DFT results

osmium disilicide (space group P4/mmm, No. 123)
functional: SevenNet-l3i5 (machine-learned potential)
average volume per atom: 15 A^3/atom

TaWGeSi3 (space group P4mm), +1.6% biaxial strain in the (100) plane
functional: PET-MAD-S 1.6 (machine-learned potential)
average volume per atom: 15 A^3/atom

Sr3Al2As4 (space group C2/c), -0.75% biaxial strain in the (100) plane
functional: PET-OMat-S (machine-learned potential)
average volume per atom: 27 A^3/atom

MoBr6 (space group R-3, No. 148)
functional: r2SCAN+rVV10
average volume per atom: 29 A^3/atom

SiGe4C (space group P3m1, No. 156), P = 3 GPa
functional: vdW-DF3-opt2
average volume per atom: 18 A^3/atom

GeO2 (space group I41/amd)
functional: HSE06
average volume per atom: 10 A^3/atom
lab value: GeO2 (P42/mnm): volume = 9.21 Å³/atom (diffraction)

MAX-phase Ti2AlN, (0001)-plane biaxial strain: +1%
functional: MS-B86bl
average volume per atom: 13 A^3/atom

Re3MoSe2Te6 (space group P3m1, No. 156)
functional: r2SCAN+rVV10
average volume per atom: 25 A^3/atom

InPO4 (space group I41/amd)
functional: r2SCAN
average volume per atom: 11 A^3/atom
lab value: InPO4 (Cmcm): volume = 11.75 Å³/atom (diffraction)

BaMg2Pt (space group R3m, No. 160)
functional: r2SCAN
average volume per atom: 28 A^3/atom

HfZrSnC (space group P-3m1)
functional: PBEsol
average volume per atom: 17 A^3/atom

Hg4SSe3 (space group P-4m2)
functional: PBEsol
average volume per atom: 28 A^3/atom

ordered Mg0.6Zn0.4S0.8Te0.2 (space group P1, No. 1)
functional: r2SCAN
average volume per atom: 23 A^3/atom

CdSnO3 (space group R-3c)
functional: r2SCAN
average volume per atom: 12 A^3/atom

CuSbAs2 (space group I-42d)
functional: MACE-MPA-0 (machine-learned potential)
average volume per atom: 25 A^3/atom

MoNiAl2 (space group Fm-3m, No. 225), (001)-plane biaxial strain: +3%
functional: r2SCAN
average volume per atom: 14 A^3/atom

Zr2CrPt (space group Cmmm)
functional: PBEsol
remark: doubtful: it relaxed to a cell whose proportions differ from the given one's by over 8%
average volume per atom: 17 A^3/atom

CdGa2Se2 (space group R-3m, No. 166)
functional: PET-OMat-S (machine-learned potential)
average volume per atom: 29 A^3/atom

Fe6Co2NiSi3 (space group Imm2)
functional: PBEsol
average volume per atom: 11 A^3/atom

cadmium(II) telluride
functional: LDA
average volume per atom: 34 A^3/atom
lab value: volume = 34.01 Å³/atom (diffraction)

ordered Cd0.25Zn0.75S (space group R3m, No. 160)
functional: Stillinger-Weber (force field)
average volume per atom: 21 A^3/atom

BeZn2S2Te (space group Imm2)
functional: PET-MAD-S 1.6 (machine-learned potential)
average volume per atom: 21 A^3/atom

NbVAu2 (space group P4/mmm, No. 123), (110)-plane biaxial strain: +1.5%
functional: optB88-vdW
average volume per atom: 17 A^3/atom

wurtzite cadmium monoxide
functional: r2SCAN
average volume per atom: 16 A^3/atom
lab value: CdO (Fm-3m): volume = 12.94 Å³/atom (diffraction)

stannic selenide (space group I-42d, No. 122), uniaxial [110] strain of -1.5%
functional: r2SCAN
average volume per atom: 32 A^3/atom
lab value: unstrained SnSe2 (P-3m1): volume = 25.74 Å³/atom (diffraction)

ordered Cd0.75Hg0.25Te (space group R3m, No. 160), P = 0.5 GPa
functional: HSE06
average volume per atom: 35 A^3/atom

Sn2Ge9Si (space group P3m1, No. 156)
functional: N12
average volume per atom: 24 A^3/atom

Hf3MoC2Si2 (space group P3m1, No. 156)
functional: PBEsol
average volume per atom: 14 A^3/atom

B2 LuZn (space group Pm-3m)
functional: PBEsol+SOC
average volume per atom: 20 A^3/atom
lab value: volume = 21.27 Å³/atom (diffraction)

CuPbBi (space group F-43m, No. 216)
functional: HSE06
average volume per atom: 26 A^3/atom

Mo2WSi6 (space group C222, No. 21)
functional: HSE06
average volume per atom: 13 A^3/atom

ordered In0.6Al0.4P0.8Sb0.2 (space group R3m, No. 160)
functional: HSE03
average volume per atom: 25 A^3/atom